compound & space group & system & measured & theory & remark & result \\
\hline
Os2HfSi & Fm-3m & - & - & r2SCAN with spin-orbit coupling & - & band gap by r2SCAN with spin-orbit coupling 0.68 eV \\
orthorhombic BS₃SbSe & P2₁2₁2₁ & - & - & r2SCAN+rVV10 & - & magnetic moment 0.00 μB per atom \\
monoclinic AgGeSn₂Ta₂TiZn & C2 & - & - & r2SCAN & the magnetic order is undecided & largest atomic moment 0.49 μB; magnetisation 0.00 T; size of the spin polarisation at Fermi level 0.00 %; lead of parallel spins over the best other order -2 meV per magnetic atom \\
Mg4Si2O7(OH)2·H2O & Cm & - & - & r2SCAN+rVV10 & - & density 2.32 g/cm³; energy above competing phases 74 meV/atom; cohesive energy 5.19 eV/atom \\
orthorhombic strontium magnesium germanide (SrMg₅Ge₃) & Pnma & - & - & r2SCAN & - & volume 22.0 Å³ per atom \\
monoclinic calcium hafnium oxide (Ca₃HfO₅) & P2₁/c & - & - & PET-MAD, harmonic, on a structure that the potential relaxed and DFT didn't & - & lowest optical phonon at Γ (negative if imaginary) by a learned potential 40 cm⁻¹; highest phonon at Γ without the LO shift by a learned potential 669 cm⁻¹; lowest phonon among the waves that double the cell (negative if imaginary) by a learned potential 26 cm⁻¹; most imaginary phonon (negative, or 0 if there is none) by a learned potential 0 cm⁻¹; top of the phonon spectrum by a learned potential 670 cm⁻¹; mean phonon frequency by a learned potential 315 cm⁻¹ \\
trigonal calcium palladium carbide (CaPd₅C₃) & P3̄ & - & - & r2SCAN & - & density 8.13 g/cm³; energy above competing phases 63 meV/atom; cohesive energy 5.24 eV/atom; states at Fermi level 0.60 per eV per atom \\
tetragonal lanthanum copper oxide (LaCu₃O₆) & P4/mmm & - & - & r2SCAN & - & largest atomic moment 0.48 μB; magnetisation 0.00 T; size of the spin polarisation at Fermi level 0.00 %; lead of parallel spins over the best other order -5 meV per magnetic atom \\
orthorhombic intermetallic NaCdBi & Pnma & - & - & r2SCAN with spin-orbit coupling & - & band gap by r2SCAN with spin-orbit coupling 0.00 eV \\
zeta-V2O5 & C2/m & - & V2O5 (Pmmn): volume = 12.65 Å³/atom (diffraction) & r2SCAN & - & volume 12.5 Å³ per atom \\
monoclinic Li₃Mn₂N₆YZr₂ & Cm & - & - & r2SCAN & - & volume 11.4 Å³ per atom \\
tetragonal calcium manganese oxide (CaMn₃O₄) & I4̄2m & - & - & r2SCAN, by a search for non-collinear orders & - & net moment with spins free to turn 0.65 μB per formula unit \\
tetragonal intermetallic FePd₂Au & P4/mmm & - & - & r2SCAN & - & largest atomic moment 3.43 μB; magnetisation 0.75 T; size of the spin polarisation at Fermi level 40 %; lead of parallel spins over the best other order 13 meV per magnetic atom \\
tetragonal strontium technetium oxide (Sr₄Tc₅O₁₅) & P4/m & (111) facet & - & r2SCAN & - & surface energy 1.28 J/m² \\
Fe2Ti3N3 & I4/mmm & - & - & r2SCAN & - & density 6.04 g/cm³; cohesive energy 6.12 eV/atom; states at Fermi level 0.38 per eV per atom \\
trigonal iron silicide (Fe₂Si) & P3̄m1 & - & - & r2SCAN & - & magnetic moment 0.00 μB per atom \\
rutile VO2 & P42/mnm & - & - & constrained RPA (on r2SCAN's bands without spin) & - & Hund's coupling J in the frontier d bands by constrained RPA 0.44 eV; ratio of the cost of moving an electron between two ions to its orbitals' spread by hopping 1.24; ratio U/W of the frontier d bands by constrained RPA 0.59; repulsion U in the frontier d bands by constrained RPA 3.6 eV \\
PmP2O6Br & P21 & - & - & r2SCAN+rVV10 & - & formation energy -2.62 eV per atom \\
tetragonal BNiO₄Si & I4̄ & - & - & r2SCAN+U & - & computed least direct gap 2.21 eV \\
Cs2MgGe4 & Pccn & (010) surface & - & r2SCAN & - & surface energy 0.10 J/m² \\
TcNiSi2 & P4/nmm & - & - & PET-MAD, harmonic, on a structure that the potential relaxed and DFT didn't & - & lowest optical phonon at Γ (negative if imaginary) by a learned potential 69 cm⁻¹; highest phonon at Γ without the LO shift by a learned potential 413 cm⁻¹; lowest phonon among the waves that double the cell (negative if imaginary) by a learned potential -111 cm⁻¹; most imaginary phonon (negative, or 0 if there is none) by a learned potential -111 cm⁻¹; top of the phonon spectrum by a learned potential 453 cm⁻¹ \\
trigonal barium magnesium iridium oxide (Ba₂MgIrO₆) & P3̄m1 & - & - & HSE06 & - & computed band gap 1.78 eV \\
NiTiB6N6F6 & P-3 & - & - & r2SCAN+rVV10 & - & formation energy -2.08 eV per atom \\
AlSn2Se5F & P2/m & - & - & r2SCAN+rVV10 & - & formation energy -1.03 eV per atom \\
orthorhombic zinc cobalt manganese oxide (ZnCo₂MnO₄) & Pmc2₁ & - & - & r2SCAN+U & - & density 5.13 g/cm³; energy above competing phases 17 meV/atom \\
monoclinic LiSbSe₂ & C2/c & - & - & r2SCAN+rVV10 & - & formation energy -0.72 eV per atom \\
hexagonal titanium vanadium chromium antimonide (TiVCrSb₃) & P6̄c2 & - & - & r2SCAN & - & volume 21.7 Å³ per atom \\
tetragonal intermetallic Hf₃W₂Tc₄Zn & P4mm & - & - & r2SCAN & - & volume 16.4 Å³ per atom \\
hexagonal manganese gold silicide (Mn₂Au₃Si) & P6₃/mmc & - & - & r2SCAN & - & largest atomic moment 4.17 μB; magnetisation 0.00 T; size of the spin polarisation at Fermi level 0.00 %; lead of parallel spins over the best other order -64 meV per magnetic atom \\
Mg3Al3N5 & Pc & - & Mg3Al3N5 (hexagonal): density = 3.05 g/cm³ & HSE06 & - & computed least direct gap 3.52 eV; density 3.03 g/cm³; energy above competing phases 30 meV/atom \\
V2MoO4 & P4122 & - & - & r2SCAN+U & - & bulk modulus 184 GPa \\
monoclinic tin carbide (Sn₅C) & Pc & - & - & r2SCAN & - & formation energy 0.07 eV per atom \\